Simulation summary

## LiO8SbTiW (P-42_1m)
DFT (r2SCAN) results
self-trapping energy E_ST of a hole: 0.28 eV
self-trapped hole (STH) level above E_v: 1.30 eV

## Ge6SbSc2Te12Y (P-1)
DFT (r2SCAN) results
bulk modulus B: 29 GPa

## Cu23O12 (P222)
DFT (r2SCAN) results
shear modulus of elasticity: 10 GPa
Young's modulus E: 28 GPa

## PaPt8 (I4/mmm)
DFT (r2SCAN) results
net magnetic moment μ: 0.00 μB per atom

## Ca3SnTe4 (Pm-3m)
hybrid DFT (HSE06) results
calculated smallest direct gap: 0.70 eV
calculated band gap in the presence of spin-orbit coupling: 0.36 eV

## Zn8Co15ScS32 (R-3m)
DFT (r2SCAN) results
heat of formation: -0.70 eV per atom

## orthorhombic calcium metatantalate, ion: Mn2+
a hybrid's calculation of manganese's light (HSE06 ΔSCF on r²SCAN+U's structure, scaled to measurement) results
Mn²⁺ photoluminescence (PL) energy: 2.32 eV

## Ac2MoO6 (I4_1/acd)
hybrid DFT (HSE06) results
calculated energy band gap: 3.93 eV